DFT results

| Crystal | Symmetry | System | experiment | Functional | Remark | Result |
|---|---|---|---|---|---|---|
| ordered GaP0.8Sb0.2 | Imm2 | cell parameters taken from In5P4Sb | - | SG4 | - | calculated VBM–CBM gap 0.0 eV |
| ordered Hf0.5Zr0.5B | Amm2 | - | - | DFT-PBEsol | - | bulk resistivity at room temperature 23 μΩ-cm |
| ordered Ba0.25Ca0.75Ge2 | R32 | uniaxial strain ∥ [0001]: -1.5% | - | DFT-PBEsol | - | mean atomic volume 24 A^3/atom |
| As4Ga3In2Sb | Cm | - | - | DFT-HSE06 | - | calculated lowest direct band-gap energy E_dir 0.603 eV; direction-averaged hole mass mh (harmonic mean) 0.085 mₑ |
| AgCdCu | I4mm | - | - | DFT-PBEsol | - | K0 112 GPa |
| K2HgBr2Cl2 | C2/m | - | - | DFT-r2SCAN | - | orientationally averaged electronic relative permittivity εr,∞ 3.091; zero-frequency electronic refractive index (directional average) 1.758 |
| La2O2Te | I4/mmm | - | - | DFT-HSE06 | - | calculated VBM–CBM gap 2.8 eV |
| MgZnO2 | Pmmn | +1% biaxial strain in the (100) plane | - | DFT-r2SCAN | - | direction-averaged lattice contribution to the thermal conductivity at 300 K 11.74 W/m-K; average κL at 300 K (isotopically pure) 11.91 W/m-K |
| Cd3S3TeZn | Pm | +0.5% biaxial strain parallel to (010) | - | DD-r²SCANH | - | calculated lowest direct band-gap energy E_dir 2.120 eV |
| rocksalt MgSe | - | - | - | PET-OMAD-S (machine-learned potential) | - | mean atomic volume 20 A^3/atom |
| Mg2Pb3S5 | R-3m | - | - | DFT-PBEsol | without LO-TO splitting | highest Γ-point phonon frequency 317 cm^-1 |
| Al3IrNiRu | P4mm | - | - | r²SCAN-L | - | mean atomic volume 13 A^3/atom |
| Zr4RuCu | P4/mmm | - | - | DFT-PBEsol | - | formation energy per atom -0.3 eV atom⁻¹ |
| Hf2PdSb3 | P-4m2 | - | - | mBEEF | - | DOS near EF (about ±0.2 eV) 0.505 states/eV per atom |
| TaSe2 | P-6m2 | - | TaSe2 (P63/mmc): volume 21.67 Å³/atom (diffraction) | r²SCAN+D3(BJ) | - | mean atomic volume 22 A^3/atom |
| GeSi5V3 | C2 | - | - | r²SCAN+rVV10 | doubtful: it includes the strain energy of another functional's geometry | energy of mixing ΔE_mix (reference states: VGe2 and VSi2, both in space group P6222) 17.29 meV per atom |
| AgHI2 | I4/mcm | cell parameters taken from KHI2 | - | DFT-PBEsol | without LO-TO splitting | highest Γ-point phonon frequency 653 cm^-1 |
| CdTa2O6 | C2/m | - | - | AM05 | - | calculated lowest direct band-gap energy E_dir 3.844 eV |
| BiMg2SbSr | Cmcm | - | - | DFT-r2SCAN | - | maximum zone-centre phonon frequency ω_max of the modelled cell 304.6 cm^-1 |
| AgBiOSe | P4/nmm | - | band gap 0.95 eV (powder, diffuse reflectance) | optB86b-vdW | - | calculated VBM–CBM gap 0.3 eV |
| In3Sc | Fm-3m | - | In3Sc (Pm-3m): volume 22.18 Å³/atom (diffraction) | r²SCAN+SOC | - | mean atomic volume 24 A^3/atom |
| SrPdIrGe2 | I-4m2 | - | - | PET-OMat-S (machine-learned potential) | - | mean atomic volume 20 A^3/atom |
| La2ZnHgHf2As6 | Pm | - | - | DFT-r2SCAN | - | mean atomic volume 23 A^3/atom |
| Al2InN3 | P-3m1 | uniaxial strain ∥ [1-100]: +1% | - | DFT-PBEsol | - | strain energy per atom 1.073 meV per atom; σ (uniaxial, tension positive) 3.643 GPa |
| Ag3Al5 | Fmm2 | - | - | LAK | doubtful | DOS near EF (about ±0.2 eV) 0.342 states/eV per atom |
| GaMoSb | I4mm | - | - | DFT-PBEsol | - | DOS near EF (about ±0.2 eV) 0.207 states/eV per atom; mean Fermi speed 3.384 10⁵ m/s; Hill-averaged shear modulus GH 117.1 GPa; isotropic Young's modulus in the Voigt–Reuss–Hill (VRH) scheme 280.3 GPa; elastic constant C11 278.8 GPa; elastic constant C12 96.88 GPa |
| NbPd2Ti3 | P4/mmm | - | - | PET-OMat-S (machine-learned potential) | - | minimum optical phonon frequency ω_min at the Γ point (imaginary modes negative) 83.98 cm^-1 |
| CaCu2GeSi | I4mm | - | - | DFT-r2SCAN | - | phonon contribution to the basal-plane electrical resistivity at 300 K 10.79 μΩ-cm; 300 K lattice-scattering resistivity along c 7.101 μΩ-cm; electron-phonon coupling constant λ 0.284; electronic MFP λe (T = 300 K) 13.83 nm |
| Cs2PdClBr3 | Amm2 | - | - | DFT (LDA) | - | mean atomic volume 36 A^3/atom |
| AgIn4Ni | P4/mmm | at 1.5 gigapascals | - | AM05 | - | calculated VBM–CBM gap 0.0 eV |
| M'-GdO4Ta | - | biaxially strained by +2% in the (001) plane, cell otherwise fixed | - | DFT-PBEsol | - | maximum site-projected spin moment 6.874 μ_B; strain energy per atom 10.09 meV per atom; average of the two in-plane principal stresses (tension taken as positive) 6.128 GPa |
| In3O8ScZn2 | R-3m | - | - | DFT (LDA) | - | calculated lowest direct band-gap energy E_dir 1.922 eV |